DFT results

| compound | space group | method | volume [Å³ per atom] | measured |
|---|---|---|---|---|
| tetragonal Cs4Rb3Ni2F11 | I4mm | r²SCAN+U | 19.9 | - |
| MnFe2Se4 | I-42m | r2SCAN meta-GGA | 24.2 | - |
| NaCrF3 perovskite | P-1 | r2SCAN meta-GGA | 12.7 | - |
| monoclinic KMo2Cl3F4 | C2 | r2SCAN meta-GGA | 19.9 | - |
| RbSbS2 | C2/c | DFT (PBE) | 34.6 | RbSbS2 (P1): volume = 29.52 Å³/atom (diffraction) |
| Li3Lu3W2O12 | Ia-3d | HSE06 hybrid DFT | 11.0 | - |
| simmonsite Na2LiAlF6 | - | r2SCAN meta-GGA | 10.3 | volume = 10.63 Å³/atom (293 K, diffraction) |
| cubic Sr2SiS4 | Fd-3m | r2SCAN meta-GGA | 25.2 | - |
| MgMn6Zn2Sn4 | Amm2 | r2SCAN meta-GGA | 18.2 | - |
| calcite-type FeBO3 | - | DFT (PBE) | 9.2 | volume = 8.95 Å³/atom (diffraction) |
| tetragonal LaOF | - | r²SCAN+rVV10 | 15.7 | volume = 16.32 Å³/atom (diffraction) |
| orthorhombic PbFeO(BO3) | Pnma | r2SCAN meta-GGA | 12.6 | volume = 12.43 Å³/atom (diffraction) |
| monoclinic Cs2InNbSe4 | C2 | r²SCAN+rVV10 | 38.3 | - |
| tetragonal VNiPd2 | P4/mmm | r2SCAN meta-GGA | 13.4 | - |
| orthorhombic Pb2AuI7 | I212121 | DFT (PBE) | 73.1 | - |
| triclinic LiMoSe2 | P-1 | r2SCAN meta-GGA | 17.7 | - |
| trigonal Cs2TeO3 | P-3 | DFT (PBE) | 28.1 | - |
| trigonal RbAg2FeV2O8 | P-3 | r2SCAN meta-GGA | 13.7 | - |
| Mg4Ti4B6O5 | P-3m1 | DFT (PBE) | 9.2 | - |
| C11b MoSi2 | - | r2SCAN meta-GGA | 13.4 | volume = 13.42 Å³/atom (diffraction) |
| rhombohedral LiYSe2 | R-3m | HSE06 hybrid DFT | 23.0 | - |
| tetragonal Si5B2S | I-42m | DFT (PBE) | 15.8 | - |
| orthorhombic KNaCuAs | Pmma | DFT (PBEsol) | 23.9 | - |
| orthorhombic CePtSi | Imm2 | r2SCAN meta-GGA | 20.0 | - |